DFT results

NaLaZr2O6 (Amm2) by DFT-PBE -> calculated Eg^dir 3.697 eV
wurtzite gallium nitride (P63mc, hexagonal) by GW (G₀W₀@PBE) -> calculated Eg^dir 2.616 eV; vs experiment: band gap = 3.5 eV (bulk)
cubic aluminum phosphide by DFT-r2SCAN -> calculated Eg^dir 3.940 eV; vs experiment: smallest direct gap = 3.58 eV (zincblende, 300 K)
ordered ZnS0.875Se0.125 (P3m1, trigonal), -0.75% biaxial strain in the (0001) plane by DFT-PBE -> calculated Eg^dir 1.489 eV
GeSi5N8 (Pm) by DFT-HSE06 -> calculated Eg^dir 5.925 eV
ordered Ba0.5Sr0.5ZrO3 (P4/mmm, tetragonal), -2% biaxial strain in the (001) plane by HSE06@PBE -> calculated Eg^dir 5.386 eV
SnWO5 (I4mm) by r2SCAN+rVV10 -> calculated Eg^dir 2.805 eV
InAlN2 (P3m1), +1.5% biaxial strain in the (0001) plane by revPBE -> calculated Eg^dir 0.962 eV; vs experiment: Al0.5In0.5N (alloy, wurtzite, P63mc): optical gap = 2.56 eV (film, sputtered on sapphire, degenerate n-type 10^20-10^21 cm-3, Burstein-Moss shifted)
Mg3ZnO4 (C2/m) by PBE+D3(BJ) -> calculated Eg^dir 3.660 eV
magnesium germanium nitride (MgGeN2) (R3m, rhombohedral), at 5 GPa by GW (G₀W₀@PBE) -> calculated Eg^dir 1.494 eV; vs experiment: MgGeN2 (Pna21): band gap = 4.28 eV (film, optical transmittance)
ordered Mg0.6Zn0.4O (R-3m, rhombohedral), +3% uniaxial strain along [0001] by DFT-HSE06 -> calculated Eg^dir 4.494 eV
CsScMoWO8 (P3m1) by HSEsol -> calculated Eg^dir 5.300 eV
CsRbMg2Cl6 (P-6m2) by DFT-PBE -> calculated Eg^dir 4.989 eV
LaTaO4 (P-4m2) by GW (G₀W₀@PBE) -> calculated Eg^dir 3.855 eV
β-quartz germanium dioxide by DFT-HSE06 -> calculated Eg^dir 5.225 eV; vs experiment: GeO2 (rutile, P42/mnm): band gap = 4.68 eV (10 K, optical absorption)
cubic cadmium sulfide (F-43m, cubic), -1% biaxial strain in the (001) plane by DFT-HSE06 -> calculated Eg^dir 2.200 eV; vs experiment: unstrained CdS (sphalerite, F-43m): band gap = 2.42 eV (298 K)
NaInClI (P4/mmm, tetragonal) by HSE06@PBE -> calculated Eg^dir 1.247 eV
SnSi2O6 (C2, monoclinic) by DFT-HSE06 -> calculated Eg^dir 5.455 eV
ordered BaZr0.5Ti0.5O3 (Fm-3m, cubic), at 7.5 GPa by DFT-r2SCAN -> calculated Eg^dir 2.933 eV
ordered InGa0.5Al0.5O3 (Cm, monoclinic) by HSE06@PBE -> calculated Eg^dir 3.193 eV
CaMg2Bi2 (P-3m1, trigonal) by DFT-HSE06 -> calculated Eg^dir 1.088 eV
Cs2HfI6 (Fm-3m) by RPBE -> calculated Eg^dir 2.255 eV
SbGaS2Te (Imm2) by r2SCAN0 -> calculated Eg^dir 1.070 eV
ordered GaP0.5Sb0.5 (P-4m2, tetragonal) by PBE0 -> calculated Eg^dir 1.256 eV
Pd2TeSeS2, sheet, -1% biaxial strain in its plane by PBE0@PBE -> calculated Eg^dir 3.060 eV
4H-SiC (P63mc), at 4 GPa by GFN1-xTB (tight binding) -> calculated Eg^dir 3.124 eV; vs experiment: SiC (cubic, F-43m) at ambient pressure: smallest direct gap = 6.0 eV (300 K)
ordered Hf0.5Ti0.5O2 (I-4m2, tetragonal), +3% uniaxial strain along [001] by GLLB-SC -> calculated Eg^dir 4.725 eV
lithium oxide (Li2O) (Pn-3m, cubic) by HSE03 -> calculated Eg^dir 4.679 eV
LiCuO2 (Cmcm, orthorhombic) by DFT-PBE (remark: doubtful: the gap is so narrow that the bands may be crossed or inverted) -> calculated Eg^dir 0.500 eV
Ca4SbB3O10 (Cm) by HSE06@PBE -> calculated Eg^dir 4.906 eV
ordered In0.5Ga0.5N (R3m, rhombohedral) by DFT-HSE06 -> calculated Eg^dir 1.095 eV; vs experiment: In0.5Ga0.5N (alloy, wurtzite, P63mc): band gap = 1.75 eV (film, 295 K, optical absorption)
InGaS3 (R32), -0.8% biaxial strain in the (0001) plane by HSE06@PBE -> calculated Eg^dir 1.592 eV; vs experiment: unstrained InGaS3 (P61): band gap = 2.73 eV (imaging spectroscopic ellipsometry)